Computed values

Calculations on orthorhombic cesium lead tribromide [No. 62] (after r2SCAN+rVV10 structural relaxation) with evGW0 yield a computed band-gap energy of 3.84 eV. Calculations on double perovskite cesium sodium iron chloride [No. 225] (structure optimized with r2SCAN+rVV10+U) with G0W0 from r²SCAN+U yield a computed band-gap energy of 4.31 eV. Experiment gives Cs2NaFeCl6 (Fm-3m) an optical gap of 2.48 eV (at 90 K, by optical absorption, on a single crystal). With r²SCANh, we obtain for orthorhombic thulium orthoferrite (TmFeO₃) [No. 62] (remark: 4f levels left out) a computed band-gap energy of 3.07 eV. With G0W0 from HSE06, we obtain for CsGeB3O7 [Pna21] (on the r2SCAN structure) a computed band-gap energy of 8.72 eV. As measured, it has a band gap of 5.76 eV. With r2SCAN meta-GGA, we obtain for tetragonal potassium dioxide [No. 139] a computed band-gap energy of 0.05 eV. With GLLB-SC, we obtain for CaMg2Bi2 [P-3m1] (on the r2SCAN+rVV10 structure) a computed band-gap energy of 1.45 eV. With r²SCANh, we obtain for orthorhombic ferric oxychloride (FeOCl) [No. 59] a computed band-gap energy of 2.69 eV. Experiment gives FeOCl (Pmmn) a band gap of 1.9 eV. With r2SCAN meta-GGA, we obtain for rhombohedral AgAsSe₂ [No. 166] a computed band-gap energy of 0.11 eV. Experimentally, AgAsSe2 (rocksalt (B1), Fm-3m) has a band gap of 0.9 eV. Calculations on CsCl-type thallium(I) bromide (after r2SCAN+rVV10 structural relaxation) with r²SCANh yield a computed band-gap energy of 2.69 eV. Experimentally, it has a band gap of 2.68 eV (cubic, 298 K). With B3LYP, we obtain for monoclinic Bi₄Pb₇Se₁₃ [No. 12] (after r2SCAN+rVV10 structural relaxation) a computed band-gap energy of 1.41 eV. Experimentally, it has a band gap of 0.23 eV (diffuse reflectance). With vdW-DF2, we obtain for orthorhombic beryllium silicon nitride [No. 33] a computed band-gap energy of 5.66 eV. Calculations on antiferroelectric orthorhombic sodium niobium oxide [No. 57] (single point on the r2SCAN geometry) with mBJ yield a computed band-gap energy of 3.28 eV. As measured, it has a band gap of 3.4 eV (approximate typical value). With r²SCAN0, we obtain for rock-salt sodium bromide [No. 225] (after r2SCAN+rVV10 structural relaxation) a computed band-gap energy of 6.65 eV. In experiments on NaBr (Fm-3m), the band gap is 7.5 eV (rock-salt, approximate). Calculations on monoclinic Ba₃O₁₅Sr₂Ti₅ [No. 12] with r²SCANh yield a computed band-gap energy of 3.04 eV. Measurements on Ba0.6Sr0.4TiO3 (alloy, Pm-3m) find an optical gap of 3.1 eV (ceramic, UV-vis absorption). With evGW0, we obtain for orthorhombic RbSb [No. 19] (after r2SCAN+rVV10 structural relaxation) a computed band-gap energy of 1.56 eV. Experimentally, it has a band gap of 0.88 eV. Calculations on cubic Al₂Mg₃O₁₂Si₃ [No. 230] (single point on the r2SCAN geometry) with DD-r²SCANH yield a computed band-gap energy of 9.20 eV. When it is measured, the band gap is 8.7 eV (pyrope, 300 K, normal-incidence specular reflectance).